Crystal	Space group	Case	Functional	Remark	Result	experimental value
Ag4La3Sn4	#12	Sr_La (6-fold site), sublattice concentration 1/9	MACE-MPA-0 (machine-learned potential)	-	energy of substitution 0.5 eV	-
ordered W0.5Mo0.5Te2	#8	two-dimensional structure, 2-layer slab	BLYP	doubtful	electron affinity χ 3.5 eV	-
CsI3 (cesium triiodide)	#62	(010) surface, 17.0 Å thin film	DFT (PBEsol)	-	surface energy per unit area 0.1 J/m²	-
LiHg3	P63/mmc	neutral H interstitial, under +1.2% of biaxial strain in the (0001) plane, 24-atom cell, Hg-rich	r2SCAN meta-GGA	-	E_form 1.5 eV	-
C2N3Ti5	#12	B_N (site 1 of 2), 11.1% B doping	r2SCAN meta-GGA	-	a 10.05 angstrom; lattice parameter b 3.030 angstrom; unit cell dimension c 7.425 angstrom; average bond length at the dopant site (6 nearest neighbors) 2.165 angstrom; change in average atomic volume 1.165 %	-
ordered Sn0.25Si0.25Ge0.5	#31	(100) surface, H-terminated 4.1 Å slab	DFT (PBE)	-	theoretical lowest direct band-gap energy E_dir 1.968 eV	-
AlNa3P2	#15	Si_P, sublattice concentration 1/8	PBEsol0	-	theoretical HOMO-LUMO gap 1.404 eV; total spin moment ms of the cell 1 μ_B; max. atomic spin moment ms 0.196 μ_B	-
B2 AlCo	#221	-	DFT (PBE)	doubtful	electronic density of states near the Fermi level (within about 0.4 eV) 0.444 states/eV per atom; direction-averaged ωp 3.921 eV; direction-averaged ρλ 17.52 10⁻¹⁶ Ω m²	-
ordered Sn0.5Ge0.5	#166	-	DFT-LDA	-	volume per atom 28 Å^3/atom	-
CdMgP4Sn2	#82	Ag_Cd, sublattice concentration 1/4	DFT (PBEsol)	-	a 5.851 angstrom; unit cell dimension c 11.56 angstrom; average bond length at the dopant site (4 nearest neighbors) 2.464 angstrom; change in average atomic volume -0.807 %	-
BN (boron nitride)	#187	-	PW91	-	theoretical lowest direct band-gap energy E_dir 4.427 eV	BN (hexagonal (layered), P63/mmc): smallest direct gap = 6.42 eV (film, 300 K, photocurrent excitation spectroscopy)
Bi2GeO5	#36	F_i^{0}, supercell size: 32 atoms	r2SCAN meta-GGA	-	largest displacement of a host atom 0.863 angstrom	-